Computed values

Formula  Space group  System  Functional  Remark  Volume per atom [Å³ per atom]  experimental value
Al3NP2  Imm2, no. 44  at 15 GPa  GGA-PBEsol  -  14.7  -
MgZn4SeTe4  Imm2  -  r²SCAN  -  28.3  -
HfNi6Sb  P4/mmm  -  r²SCAN  -  12.6  -
hexagonal tantalum disilicide  -  -  r²SCAN  -  14.4  volume = 14.47 Å³/atom (diffraction)
Mo2O3  R-3c  +1% uniaxial strain along [11-20]  HSE  -  10.3  -
AgV  P4/nmm, no. 129  at 16 GPa  CHGNet 0.3.0 (machine-learned potential)  doubtful: it relaxed to a cell whose proportions differ from the given one's by over 8%  14.2  -
Cu3VY2  R-3m, no. 166  -  r²SCAN  -  17.9  -
NaZnAsO4  I-4  -  SevenNet-0 (machine-learned potential)  -  15.6  -